[DFT (LDA)] Pb₂V₃O₁₈Se₅ (Pnma): volume = 13.5 Å³/atom; vs experimental value: volume 14.74 Å³/atom (293 K, diffraction)
[vdW-DF2] Tl2O3 (Ia-3): volume = 16.7 Å³/atom; vs experimental value: volume 14.61 Å³/atom (diffraction)
[RPBE] β-FeSi₂: volume = 12.7 Å³/atom; vs experimental value: volume 12.54 Å³/atom (diffraction)
[DFT (LDA)] SrN₂O₆ (Pa3̄): volume = 12.0 Å³/atom; vs experimental value: volume 13.09 Å³/atom (diffraction)
[r2SCAN+U, at 300 K with vibrations] huntite-type GdFe₃B₄O₁₂: volume = 10.2 Å³/atom; vs experimental value: volume 9.87 Å³/atom (297 K, diffraction)
[r2SCAN+D3] half-Heusler BiPdEr: volume = 23.9 Å³/atom
[B3LYP] IrSe₂ (Pnma): volume = 20.6 Å³/atom; vs experimental value: volume 19.35 Å³/atom (diffraction)
[vdW-DF2] α-Zr (P63/mmc): volume = 24.6 Å³/atom; vs experimental value: volume 23.28 Å³/atom (diffraction)